Computed values

[r²SCAN] Au2ZnAl2 (01-12) surface (P-3m1): surface energy = 1.05 J/m²
[r²SCAN] Sr2AgAl3 (Cm): phonon-limited resistivity at 300 K along the best direction in r2SCAN, with any correction for spin-orbit coupling = 33.71 μΩ cm
[r2SCAN+rVV10] ordered Mg0.5Zn0.5Se0.5S0.5 (P3m1): lattice thermal conductivity along a at 300 K by the Boltzmann equation in r2SCAN = 18.90 W/(m K), lattice thermal conductivity along b at 300 K by the Boltzmann equation in r2SCAN = 18.90 W/(m K), lattice thermal conductivity along c at 300 K by the Boltzmann equation in r2SCAN = 13.65 W/(m K), free path beyond which half of the heat is carried at 300 K by the Boltzmann equation in r2SCAN = 100.8 nm, mean lattice thermal conductivity with one isotope of each element at 300 K by the Boltzmann equation in r2SCAN = 18.01 W/(m K), share of the heat-carrying phonons' scattering that is by four-phonon collisions at 300 K by the Boltzmann equation in r2SCAN = 14.3 %
[r2SCANh] Ba2In2O5 (Ima2): volume = 16.9 Å³ per atom [measured: volume = 16.97 Å³/atom (diffraction)]
[r²SCAN] Ni5B2 (C2/c): net moment = 0.00 μB per atom
[r²SCAN] YMgCd (P-62m), (11-21) surface: surface energy = 1.04 J/m²
[HSE] wurtsalt ZnZrN2: lattice thermal conductivity in its best direction at 300 K by the Boltzmann equation in HSE06 = 9.47 W/(m K)
[HSE] Ag2HgGeTe4 (I-4): complexity factor of the electrons in HSE06 = 0.8, electron mass in HSE06, in the lightest direction = 0.05 mₑ, electron mass in HSE06, in the heaviest direction = 0.05 mₑ, least vertical distance from the electrons' band to the next, near its edge, in HSE06 = 1.83 eV, assured complexity factor of the electrons in HSE06 = 0.8, assured density-of-states mass of the electrons in HSE06 = 0.04 mₑ
[Meep, on r2SCAN] Zr3Ga5 (Cmcm): contrast of the mask's dense lines = 91.0 %, mask's difference in best focus between two pitches = 9.4 nm
[AMSET without the carriers' screening of phonons (r2SCAN's bands fitted to HSE06's, with spin-orbit coupling)] Mg2ZnO3 (P-3m1): mobility of electrons at 900 K by AMSET = 12 cm²/(V s), peak power factor with electrons at 900 K by AMSET = 2.0 μW/(cm K²), Seebeck coefficient with 10¹⁹ electrons per cm³ at 900 K by AMSET = -271 μV/K, peak figure of merit with electrons at 900 K for an assumed lattice = 0.15, mobility of electrons at 900 K by AMSET along the second-best axis = 12 cm²/(V s), rate at which polar phonons scatter electrons in the pure crystal at 900 K = 401.2 per ps
[DD-RSH-CAM with spin-orbit coupling] CuMg2InS4 (Pmn21): theoretical excess of the least direct gap over the band gap by DD-RSH-CAM = 0.00 eV
[r²SCAN] WMo2O6 (11-1) surface (P21/c): surface energy = 1.78 J/m²
[r2SCAN with the coupling to phonons] SrPd4As2 (P42/mnm): Sommerfeld coefficient γ in r2SCAN = 8.98 mJ/(mol K²)
[r2SCANh] ordered In0.5Al0.5N (Pna21): theoretical least direct gap = 2.75 eV, theoretical band gap with spin-orbit coupling = 2.74 eV, density = 5.59 g/cm³, energy above competing phases = 14 meV/atom [measured: In0.5Al0.5N (alloy, wurtzite, P63mc): optical gap = 2.56 eV (film, sputtered on sapphire, degenerate n-type 10^20-10^21 cm-3, Burstein-Moss shifted)]
[HSE] CdAl4P4Se (R3m): energy of formation = -0.71 eV per atom
[r2SCAN, harmonic] MnPtAsO6 (P-31c): lowest optical phonon at Γ (negative if imaginary) by r2SCAN = 72 cm⁻¹, highest phonon at Γ without the LO shift by r2SCAN = 678 cm⁻¹, lowest phonon among the waves that double the cell (negative if imaginary) by r2SCAN = 42 cm⁻¹, most imaginary phonon (negative, or 0 if there is none) by r2SCAN = 0 cm⁻¹, top of the phonon spectrum by r2SCAN = 689 cm⁻¹, mean phonon frequency by r2SCAN = 414 cm⁻¹
[Boltzmann equation in r2SCAN] hexagonal La2O2S (P-3m1): share of the lattice thermal conductivity that is tunnelling between modes at 300 K by the Boltzmann equation in r2SCAN = 1.00 %, ratio of the best direction's lattice thermal conductivity to the worst's at 300 K by the Boltzmann equation in r2SCAN = 1.36, lattice thermal conductivity in its worst direction at 300 K by the Boltzmann equation in r2SCAN = 8.64 W/(m K), mean width of the phonons, as a share of their frequency, at 300 K by the Boltzmann equation in r2SCAN = 1.70 %, mean lattice thermal conductivity at 300 K by the Boltzmann equation in r2SCAN = 10.69 W/(m K), mean lattice thermal conductivity in r2SCAN at 300 K in grains of 20 nm = 3.38 W/(m K) [measured: thermal conductivity = 0.05 W/(cm K) (hexagonal, single crystal)]
[r²SCAN] Ni9SiSb2 (R-3m): width of the hyperbolic range of photon energy = 0.00 eV, chroma C* = 10, lightness L* = 81, redness a* = -1, yellowness b* = 10, least plasma energy over polarisations = 2.46 eV
[GGA-PBEsol] Rb2S3 (Cmc21): volume = 29.2 Å³ per atom [measured: volume = 30.28 Å³/atom (diffraction)]
[r²SCAN] NbRu (P4/mmm): net moment = 0.00 μB per atom
[r²SCAN] MgPdAu4 (010) surface (C2/m): surface energy = 1.14 J/m²
[r²SCAN] Zr2AlSi2 (P4/mbm): net moment = 0.00 μB per atom
[r²SCAN] Fe3Co4Ge2 (P-3m1), (01-12) surface: work function = 4.36 eV
[DD-r2SCANH with spin-orbit coupling] Bi2TiO5 (Cmc21): excess of the least direct gap over the band gap by DD-r2SCANH = 0.02 eV
[HSE] ordered AgGaTe0.5Se1.5 (C2): theoretical band gap = 1.37 eV
[r2SCAN+U] Zn3Ni4Sb2O12 (11-2) surface (C2/c) (remark: may be polar): surface energy = 1.34 J/m²
[Boltzmann equation in r2SCAN+U] Dy2NiTcO6 (P21/c): share of the lattice thermal conductivity that is tunnelling between modes in r2SCAN+U at 300 K = 8.05 %, mean width of the phonons, as a share of their frequency, in r2SCAN+U at 300 K = 2.3 %
[HSE] ordered CdSn0.5Si0.5As2 (I-4): net moment = 0.00 μB per atom
[r2SCAN+rVV10] Ag2Se (P212121), (021) surface: surface energy = 0.59 J/m²
[r2SCAN+DMFT at 600 K with a fixed double counting] CsCr2Te4 (P2/m): resistivity's change with a tenth of the assumed scattering rate = 50 %
[r²SCAN] Hg2BeTe3 (Cmc21): hydrostatic piezoelectric coefficient = 0.74 pC/N, least principal strain coefficient in a field along the polar axis = -0.5 pC/N, largest piezoelectric shear coefficient = 6.4 pC/N, largest coupling of a shear thickness vibration = 0.5 %
[r²SCAN] RbLiZn2O3 (P42/mnm): bulk modulus = 82 GPa